DFT results

Experiment gives unstrained BaZr0.5Sn0.5O3 (alloy, Pm-3m) a band gap of 4.2 eV (UV-vis diffuse reflectance at room temperature). According to HSE06@PBE, SnZrBa2O6 [P4/mmm, #123] (+2.4% biaxial strain parallel to (001), zero out-of-plane strain) has a computed band-gap energy of 3.59 eV.
According to GGA-PBE, Cd2RbKO3 [R-3m, #166] has a volumetric mass density of 3.151 g/cm3, a mean NN distance of 2.438 Å, an a-axis lattice constant of 6.905 Å, a c of 15.22 Å and an average nearest-neighbor distance at the 3-coordinate Cd site of 2.090 Å.
According to PET-OMat-S (machine-learned potential), Ga2Al3Sb5 [Cm] (-3% biaxial strain in the (001) plane) has an E_strain of 15.72 meV per atom and a direction-averaged in-plane stress σip (positive for tension) of -2.822 GPa.
At the GGA-PBEsol level, Pb2NCl [R-3m, #166] shows a DOS near EF (about ±0.2 eV) of 0.123 states/eV per atom.
According to GGA-PBE, 2H-gallium monoarsenide (+3.6% [11-20] uniaxial strain) has a lowest Γ-point phonon frequency excluding acoustic modes (imaginary reported as negative) of 54.03 cm⁻¹.
According to SevenNet-0 (machine-learned potential), ZrAl2BaO6 [P4/mmm, #123] (remark: without LO-TO splitting) has a highest-frequency Γ mode without LO–TO splitting of 883 cm⁻¹.
According to GGA-PBE, Al4PAs3 [Amm2, #38] ((001)-plane biaxial strain: +2.25%) has a longest Al–X distance (X = first-shell neighbor) of 2.506 Å and a lattice strain perpendicular to the (001) planes of -2.194 %.
According to r²SCAN, Ga4P3As [Pm, #6] has an average nearest-neighbor distance at the 4-coordinate Ga site of 2.383 Å.
According to GGA-PBEsol, Nb4C3Si MAX phase has an atomic volume of 12.3 Å3/atom.
When unstrained SiC (P3m1) is measured, the volume is 10.35 Å³/atom (diffraction). At the EDIP (force field) level, 14H-carborundum (-1.6% [1-100] uniaxial strain) shows an atomic volume of 10.3 Å3/atom.
At the r²SCAN level, actinium dihydride [Fm-3m, #225] (-0.75% [111] uniaxial strain) shows a DOS near EF (about ±0.2 eV) of 0.287 states/eV per atom, a Fermi velocity averaged over the Fermi surface of 5.978 10⁵ m/s, an E_strain of 0.348 meV per atom and a σ (uniaxial, tension positive) of -0.856 GPa.
At the GGA-PBE level, BiV6Sb [P-6m2, #187] ((11-20)-plane biaxial strain: +1%) shows a lattice strain perpendicular to the (11-20) planes of -0.823 %.